First-principles data

rutile-type MnF2, Ni-on-Mn substitution (NiMn), 1 out of 8
functional: DFT (PBEsol)
ΔE_sub: 1.66 eV

Bi4Se5Te (C2/m), sheet, 1 layer
functional: PBE+D3(BJ)
cleaving energy: 0.41 J/m2

tolbachite (CuCl2) (C2/m, no. 12), two-dimensional structure, number of layers: 1
functional: DFT-LDA
net magnetic moment μ: 0.00 μB/atom

Ti(0001) surface (P6/mmm, no. 191), t_film = 14.9 Å
functional: DFT (PBEsol)
vacuum work function: 3.39 eV
observed: Ti (P63/mmc): work function = 4.45 eV ((0001) face)

Li2CuO2 (Immm), neutral O vacancy, 25-atom cell, from the pure elements
functional: DFT (PBE)
energy of formation: 2.35 eV

NaLiNb2O6 (R3, no. 146), neutral vacant Na site (VNa), simulation box of 40 atoms
functional: DFT (PBE)
remark: doubtful: the moment doesn't fit the electron count, so bands are partly filled on this k-mesh
M_tot per cell: 0.897 μB
maximum local spin moment: 0.057 μB

HfTaNb2N4 (P3m1, no. 156), neutral Ta-on-Hf antisite (TaHf), simulation box of 32 atoms
functional: DFT (r2SCAN)
density of states within about 0.4 eV of the Fermi energy: 0.248 states/eV per atom

YNbO4 (P2/c, no. 13), neutral Y-on-Nb antisite (YNb), pure-element reservoirs, 24-atom supercell
functional: DFT (PBEsol)
remark: doubtful: it includes the strain energy of another functional's geometry
energy of formation: 3.28 eV

Pd3RuPt2Si3 (Amm2, no. 38)
functional: MACE-MPA-0 (machine-learned potential)
GH: 56.66 GPa
modulus of elasticity (Hill average): 154.8 GPa
maximum zone-centre vibrational frequency of the computational cell: 362.4 cm-1
Poisson's ratio (Hill): 0.366
polycrystalline P-wave velocity: 4.841 km s⁻¹
speed of sound (shear waves, polycrystal): 2.225 km s⁻¹

ordered WGe0.5Si1.5(010) surface (Amm2, no. 38), t_film = 9.1 Å
functional: DFT (PBEsol)
specific surface energy: 2.34 J/m2

HfS3 (P2_1/m, no. 11), two-dimensional structure, 2-layer slab
functional: optB86b-vdW
EA: 5.00 eV

ordered In0.5Ga0.5As(11-20) surface (P3m1, no. 156), t_film = 8.4 Å
functional: optB88-vdW
ionization potential: 5.20 eV

Zn5S3Se2 (R3m), (11-20) surface, 3.9 Å film
functional: RPBE
ionization potential: 6.06 eV

In2Ga4Se3S3, two-dimensional structure
functional: MACE-MPA-0 (machine-learned potential)
E_mix (reference: In2SeS and Ga2SeS sheets of the same type): 6.840 meV/atom

CuGaO2 (R3m), sheet, 1 layer
functional: rev-vdW-DF2
avg. NN distance rNN: 1.901 Å
thickness excluding van der Waals radii: 8.817 Å
cell parameter a: 3.093 Å

FeB (Pnma), (001) surface, 5.9 Å film
functional: MS2
density of states within about 0.2 eV of the Fermi energy: 0.474 states/eV per atom
spin polarization around the Fermi energy: -17.71 %
maximum local spin moment: 2.265 μB

SrMg2N2 (P-3m1), (11-20) surface, 7.3 Å film
functional: PET-OMAD-S (machine-learned potential)
specific surface energy: 1.38 J/m2

Co3NiSi4(001) surface (P2_1, no. 4), t_film = 8.9 Å
functional: DFT (PBE)
specific surface energy: 1.39 J/m2

ZrMo2WTe8 (Pm, no. 6)
functional: PET-OMat-S (machine-learned potential)
remark: doubtful: it includes the strain energy of another functional's geometry
alloy formation enthalpy from the Pm parent compounds ZrMo3Te8 and ZrW3Te8: -1.263 meV/atom

AgCuZn3(11-20) surface (P3m1, no. 156), t_film = 4.2 Å
functional: DFT-LDA
calculated band gap Eg: 0.00 eV

LiBiSeTe(100) surface (Pmn2_1, no. 31), t_film = 8.9 Å
functional: HSE06@PBE
calculated smallest direct gap: 1.357 eV

LuNbSe6 (Pm, no. 6), two-dimensional structure, number of layers: 1
functional: vdW-DF-C09
remark: doubtful: it includes the strain energy of another functional's geometry
E_form: -0.83 eV atom⁻¹

Ti2CN (R-3m, no. 166)
functional: WC
density of states within about 0.4 eV of the Fermi energy: 0.310 states/eV per atom

Janus PtSSe
functional: DFT (PBEsol)
remark: doubtful
density of states within about 0.2 eV of the Fermi energy: 0.163 states/eV per atom

InGaSe3 (R3c), Ge substituting for Ga, 25% Ge
functional: DFT-LDA
density of states within about 0.4 eV of the Fermi energy: 0.168 states/eV per atom

CdMg3S3Se (R3m)
functional: r2SCAN+rVV10
E_form: -1.41 eV atom⁻¹

ordered Zr0.5Ti0.5N(11-20) surface (R-3m, no. 166), t_film = 4.7 Å
functional: DFT (PBE)
vacuum work function: 3.07 eV

V3Al (Pm-3n), Cd substituting for Al, 1 in 8
functional: TPSS
remark: doubtful: it includes the strain energy of another functional's geometry
ΔE_sub: 1.64 eV

TaWMo2Se8 (Pmm2), neutral Mo vacancy (site 1 of 2), 24-atom cell, from the pure elements
functional: PET-OMat-S (machine-learned potential)
remark: doubtful: it includes the strain energy of another functional's geometry
energy of formation: 3.95 eV

Ru3Pd (Pm-3m, no. 221)
functional: PET-OMAD-S (machine-learned potential)
speed of sound (shear waves, polycrystal): 3.670 km s⁻¹
Debye temperature from elastic constants: 508.6 K

diamond (C), (110)-oriented surface, slab thickness 3.8 Å, H-passivated
functional: MACE-MPA-0 (machine-learned potential)
surface energy γ relative to the bulk crystal and gas-phase H2: -1.534 J/m2

Fe6AlAsN2 (I-42m, no. 121)
functional: DFT (PBE)
cell parameter a: 5.189 Å
c: 7.763 Å
ρ_calc: 7.387 g/cm3
avg. NN distance rNN: 2.000 Å
smallest interatomic separation: 1.886 Å